First-principles data

| crystal | space group | case | method | remark | result | lab value |
|---|---|---|---|---|---|---|
| Cu$_{2}$MgAu | P4/mmm | - | OFR2 | - | D(E) averaged from about 0.2 eV below to about 0.2 eV above E$_{F}$ 0.309 states/eV per atom; ⟨v$_{F}$⟩ 9.717 10⁵ m/s | - |
| Cr$_{4}$ZrHf | F-43m | - | AM05 | - | V/N 14 Å³/atom | - |
| Mg$_{4}$Se$_{3}$O | P-43m | - | DFT-r2SCAN | - | minimum optical phonon frequency ω$_{min}$ at the Γ point (imaginary modes negative) 87.45 1/cm | - |
| MgS | F-43m | - | DFT-r2SCAN | - | V/N 23 Å³/atom | MgS (Fm-3m): volume 17.61 Å³/atom (diffraction) |
| AgInSe2 | R-3m | +0.75% uniaxial strain along [1-100] | DFT-PBEsol | without LO-TO splitting | highest optical phonon frequency at Γ 163 1/cm | unstrained AgInSe2 (I-42d): highest zone-centre phonon 219 cm⁻¹ (single crystal, polarised far-infrared reflectivity at room temperature) |
| LaYO3 | P-3m1 | -1% uniaxial strain along [0001] | DFT-PBEsol | without LO-TO splitting | highest optical phonon frequency at Γ 549 1/cm | - |
| WVGeSi3 | Cm | - | DFT-PBEsol | - | bulk modulus B$_{0}$ 197 GPa | - |
| Tl$_{2}$ICl | Amm2 | - | DFT (LDA) | - | V/N 32 Å³/atom | - |
| PbB2SiO6 | R-3 | - | DFT-PBEsol | - | directional harmonic mean hole mass ⟨1/m$_{h}$*⟩⁻¹ 1.439 mₑ; shear modulus (VRH average) 65.77 GPa; VRH Young's modulus 171.0 GPa; elastic stiffness constant C$_{11}$ 345.9 GPa; elastic stiffness constant C$_{12}$ 93.20 GPa | - |
| Hg5S3SeTe | R3m | - | MACE-MPA-0 (machine-learned potential) | - | minimum optical phonon frequency ω$_{min}$ at the Γ point (imaginary modes negative) 18.25 1/cm | - |
| Nb$_{4}$Ta$_{2}$C$_{3}$N$_{3}$ | P3m1 | - | r2SCAN+SOC | - | D(E) averaged from about 0.4 eV below to about 0.4 eV above E$_{F}$ 0.373 states/eV per atom | - |
| CoKTe$_{2}$ | R3m | - | mBEEF | - | V/N 26 Å³/atom | - |